## BaAl2ZrO6 (R32)
HSE06 hybrid DFT results
calculated electronic band gap: 4.59 eV

## NbS$_{2}$Cl$_{2}$ (C2/m, No. 12)
DFT-LDA results
volume per atom: 20.0 Å³ per atom
observed: volume 21.75 Å³/atom (diffraction)

## Li2NiF4 (Imma)
PBE+U results
net magnetic moment μ: 0.29 μB per atom

## Cd$_{2}$PtZn (P4/mmm, No. 123), (001)-plane biaxial strain: -2.4%
GGA-PBEsol results
strain component in the direction normal to (001): 2.921 %

## AlB2-type niobium diboride, (0001) in-plane biaxial strain of +2.4%, no out-of-plane cell relaxation
optB88-vdW results
calculated electronic band gap: 0.00 eV
observed: unstrained NbB2 (P6/mmm): band gap 0 eV (a metal, no gap)

## Sr2Cu3InO7 (Pmmm), at 4 GPa
r2SCAN meta-GGA results
D(E) averaged from about 0.4 eV below to about 0.4 eV above E$_{F}$: 0.202 states/eV per atom

## YInSe$_{2}$Cl$_{2}$, isolated sheet
HSE06@PBE results
calculated E$_{g}$^dir: 3.379 eV

## ScY (P-6m2)
DFT-LDA results
crystallographic density D$_{x}$: 4.255 g cm⁻³
mean nearest-neighbor separation: 3.266 Å
a-axis length: 3.399 Å
lattice parameter c: 5.220 Å
Sc-site bond length averaged over the 12 nearest neighbours: 3.333 Å